Simulation summary

When U2TiC2 in C2/m is calculated with DFT (r2SCAN), the ΔH<sub>f</sub> is -0.39 eV per atom.
We ran DFT (r2SCAN) on Sn<sub>4</sub>Fe<sub>3</sub>V<sub>3</sub> in P-3m1 and found that its volume per atom is 17.1 A^3/atom.
When NbSc<sub>2</sub>O<sub>5</sub> in P1 is calculated with DFT (r2SCAN), the volume per atom is 11.7 A^3/atom.
When GaGeCO<sub>6</sub> in P-1 is calculated with r2SCAN+rVV10 (remark: the magnetic order is undecided), the maximum atomic magnetic moment μ<sub>max</sub> is 0.57 μB, the magnetization is 0.05 T and the energy of the lowest non-ferromagnetic order relative to the ferromagnetic state is 0.0 meV per magnetic atom.
Experimentally, SrO2 (I4/mmm) has a volume of 13.76 Å³/atom (diffraction). We ran DFT (r2SCAN) on strontium dioxide in P4<sub>3</sub>32 and found that its volume per atom is 24.2 A^3/atom.
We ran DFT (r2SCAN) on Al<sub>2</sub>Mn<sub>6</sub>NbTi<sub>3</sub> in P3m1 and found that its total magnetic moment per atom is 0.02 μ_B/atom.
We ran hybrid DFT (HSE06) on MgSb<sub>2</sub>S<sub>4</sub> in C2/m and found that its calculated direct gap E<sub>g</sub>^dir is 2.21 eV.
We ran r2SCAN+rVV10 on Ir<sub>2</sub>BiO<sub>7</sub> in P2<sub>1</sub>/c and found that its volume per atom is 12.0 A^3/atom.
We ran DFT (r2SCAN) on a (1 1 0)-oriented Ti<sub>3</sub>Ca<sub>4</sub>Sr<sub>4</sub>Ge<sub>5</sub>O<sub>24</sub> surface in P1 and found that its surface energy γ is 1.30 J/m².
When Sc<sub>4</sub>SiS<sub>8</sub> in F-43m is calculated with DFT (r2SCAN), the total magnetic moment per atom is 0.00 μ_B/atom.
We ran DFT (r2SCAN) on ZrScSrN<sub>3</sub> in P2<sub>1</sub>/m and found that its ΔH<sub>f</sub> is -1.74 eV per atom.
When OsMn<sub>3</sub>B in P4mm is calculated with DFT (r2SCAN), the total magnetic moment per atom is 0.00 μ_B/atom.